First-principles data

formula  space group  system  theory  remark  net moment [μB/atom]  observed
D019 Fe$_3$Ga  No. 194  under uniaxial strain of +1.6% in the [0001] direction  DFT (PBEsol)  -  1.6  -
Cs$_2$VMnF$_6$  No. 225  -  r²SCAN+SOC  -  0.2  -
FeIr$_4$  No. 166  -  DFT-LDA  -  0.4  -
HfSc$_2$Mn$_3$Ge$_3$  No. 38  -  r2SCAN meta-GGA  -  1.1  -
BaOsAsO$_6$  No. 149  -  r2SCAN meta-GGA  not the ground state; doubtful: two programs disagree under PBEsol  0.3  -
SrRhO$_3$  No. 74  -  DFT-LDA  -  0.1  -
La$_2$Fe$_2$O$_3$S$_2$  No. 139  -  WC  -  0.9  -
Mn$_2$CoGe  No. 216  under uniaxial strain of +1.5% in the [001] direction  DFT-LDA  -  0.7  unstrained Mn2CoGe (F-43m): saturation moment per atom = 0.7475 μB (polycrystal, 5 K, SQUID)
CrFe$_4$Pt  No. 216  -  HSE06 hybrid DFT  -  2.7  -
RuCoAl  Cmcm  +1.6% biaxial strain in the (001) plane  r²SCAN+rVV10  -  0.9  -
NiIr$_7$  No. 225  -  MS0  -  0.3  -
MnIrCoGe  No. 216  under an applied pressure of 3 GPa  HSE06 hybrid DFT  -  1.3  -
CuC2N2S2  C2/m  -  r2SCAN meta-GGA  -  0.1  -
BaVNiAs$_2$  No. 119  in the BaVNiP$_2$ lattice  TM  -  0.2  -
MoNi$_4$  No. 166  -  DFT (PBEsol)  -  0.3  -
orthorhombic CuGeO$_3$  -  -  MS0  not the ground state  0.2  -
FeO2  P42nm  -0.8% uniaxial strain along [100]  mTASK  -  0.0  -
NiCoS2  P-4m2  -  HSE06 hybrid DFT  not the ground state  0.7  -
PbRuTeO$_6$  No. 149  -  HSE06 hybrid DFT  -  0.2  -
ilmenite-type CoVO$_3$  No. 148  -  DFT-LDA  -  0.4  -
RhCu  R-3m  on the lattice of PtCu  r2SCAN meta-GGA  -  0.3  -
monoclinic wolframite-type CuWO4  P2/c  +3% biaxial strain in the (010) plane, other dimensions held  HSE06 hybrid DFT  not the ground state  0.2  -
Na2Fe2OSe2  I4/mmm  -  EV93  -  1.1  -
Ba2ErBiO6  Fm-3m  on the lattice of Ba2ErSbO6  LDA+U  -  0.3  -